First-principles data

1. W2GeSi3 (C2/m, no. 12): RPBE (remark: doubtful: it includes the strain energy of another functional's geometry) formation energy -0.15 eV/atom
2. D019 YAl3 (P63/mmc), -3.6% biaxial strain in the (0001) plane, other dimensions held: r²SCAN (remark: without LO-TO splitting) highest phonon wavenumber at q = 0 (without LO–TO splitting) 348 cm^-1
3. aluminum arsenide, uniaxial strain ε = +1.5% along [001]: PBE lowest optical-branch frequency at the BZ center (negative for an imaginary mode) 343.6 cm^-1, mean clamped-ion dielectric constant 9.640; vs experimental value: unstrained AlAs (sphalerite, F-43m): electronic permittivity = 8.16 (extrapolated to high frequency)
4. WReS4 (P-6m2, no. 187): rev-vdW-DF2 volume per atom 17.8 Å³ per atom
5. spinel cadmium aluminate: r²SCAN volume per atom 10.5 Å³ per atom
6. cubic Ba2BiTaO6, uniaxial strain ε = +1% along [111]: HSE06@PBE theoretical smallest direct gap 3.730 eV; vs experimental value: Ba2BiTaO6 (R-3): band gap = 3.2 eV (film, 40 nm, optical absorption)
7. In2GaAs3 (P3m1, no. 156): PW91 theoretical band gap 0.00 eV
8. Ni5Mg4Ga (P4/m, no. 83): PBEsol electronic density of states near the Fermi level (within about 0.2 eV) 0.607 states/eV per atom
9. CdMn2ZnTe4 (R3m, no. 160), uniaxial strain ε = +1.6% along [11-20]: SevenNet-l3i5 (machine-learned potential) volume per atom 32.6 Å³ per atom
10. K2Ni3SnF12 (R-3m): PBE+U net magnetic moment μ 0.11 Bohr magnetons per atom
11. monoclinic LiYO2 (P21/c, no. 14), (001) in-plane biaxial strain of +1.2%: PET-OMat-S (machine-learned potential) volume per atom 13.3 Å³ per atom; vs experimental value: unstrained LiYO2 (P21/c): volume = 12.87 Å³/atom (diffraction)
12. CsNbWO6 (Imma, no. 74): PBEsol hole effective mass (harmonic mean over directions) 1.556 m0